## intermetallic Sc2Ag3 (I4/mmm, tetragonal)
PET-OMat-S (machine-learned potential) results
bulk modulus: 80 GPa

## rubidium calcium zinc selenide (Rb2CaZn2Se4) (C2/m, monoclinic)
SevenNet-0 (machine-learned potential) results
bulk modulus: 22 GPa

## lithium phosphate (Li3PO4) (I-42m, tetragonal)
GGA-PBEsol results
bulk modulus: 78 GPa

## intermetallic Nb3V2Ru3 (Amm2, orthorhombic)
PET-OMat-S (machine-learned potential) results
bulk modulus: 220 GPa

## intermetallic Ca2Zn7Ga (P-4m2, tetragonal)
HSE results
bulk modulus: 51 GPa

## FrRbK2BrCl3 (Pm, monoclinic)
r²SCAN results
bulk modulus: 16 GPa

## Pb6TeSe3Br4 (P1, triclinic)
PET-MAD-S 1.6 (machine-learned potential) results
bulk modulus: 13 GPa

## In4B4P2SbAs5 (I-42m, tetragonal)
PET-OMAD-S (machine-learned potential) results
bulk modulus: 81 GPa

## intermetallic Ti2PdNi2 (P4/mbm, tetragonal)
MACE-MPA-0 (machine-learned potential) results
bulk modulus: 145 GPa

## wulfenite (lead molybdate) (I4_1/a, tetragonal)
PET-OMat-S (machine-learned potential) results
bulk modulus: 66 GPa
measured: bulk modulus = 64 GPa (scheelite type, 298 K, K' fixed at 4)

## cobalt chromium arsenide (CoCrAs2) (Pmn2_1, orthorhombic)
GGA-PBEsol results
bulk modulus: 148 GPa

## zinc-blende magnesium sulfide
PBEsol+D3(BJ) results
bulk modulus: 60 GPa
measured: MgS (Fm-3m): bulk modulus = 78.9 GPa (powder, high-pressure equation of state)

## Ba2ZnNAs (P2_1/m, monoclinic)
GGA-PBEsol results
bulk modulus: 47 GPa

## In4GaAs5 (I4/m)
PET-MAD-S 1.6 (machine-learned potential) results
bulk modulus: 66 GPa

## intermetallic Sc4Cu5Ag (Amm2, orthorhombic)
MACE-MPA-0 (machine-learned potential) results
bulk modulus: 88 GPa

## intermetallic Ag6Ni2RhAu3 (Cmmm, orthorhombic)
PET-OMat-S (machine-learned potential) results
bulk modulus: 116 GPa

## intermetallic Rh4Cu (I4/m, tetragonal)
GGA-PBEsol results
bulk modulus: 267 GPa

## Bi3Se3O (P6_3/m, hexagonal)
GGA-PBEsol results
bulk modulus: 47 GPa

## Mg2Sc3Zr (P4/mmm)
PET-MAD-S 1.6 (machine-learned potential) results
bulk modulus: 52 GPa

## intermetallic Pt4NiAu (P4/mmm, tetragonal)
PET-OMat-S (machine-learned potential) results
bulk modulus: 210 GPa

## yttrium silver sulfide (YAgS2) (P3m1, trigonal)
r²SCAN results
bulk modulus: 66 GPa

## intermetallic Pd2AuZn3 (P4/mmm, tetragonal)
PET-OMat-S (machine-learned potential) results
bulk modulus: 126 GPa

## intermetallic MgScRhPt (F-43m, cubic)
PET-MAD-S 1.6 (machine-learned potential) results
bulk modulus: 127 GPa

## hafnium zirconium palladium germanide (HfZr3Pd4Ge4) (Pm, monoclinic)
PET-OMat-S+D3(BJ) (machine-learned potential) results
bulk modulus: 160 GPa

## intermetallic Y4Sc3 (I4/mmm, tetragonal)
PET-OMAD-S (machine-learned potential) results
bulk modulus: 41 GPa

## intermetallic Mg3Au2In (P4/mmm, tetragonal)
DFT-LDA results
bulk modulus: 75 GPa

## MnFePt2Ni8 (C2/m)
r²SCAN results
bulk modulus: 210 GPa

## InGa4BP6 (Cm, monoclinic)
MACE-MPA-0 (machine-learned potential) results
bulk modulus: 77 GPa

## intermetallic TiNbCo16 (C2/m, monoclinic)
MACE-MPA-0 (machine-learned potential) results
bulk modulus: 189 GPa

## In3Al2AsSb4 (C2)
GGA-PBEsol results
bulk modulus: 50 GPa

## Au2CuSn (R3m)
HISS results
bulk modulus: 92 GPa

## AlIn2Si3C3N3 (P31m, trigonal)
r²SCAN results
bulk modulus: 190 GPa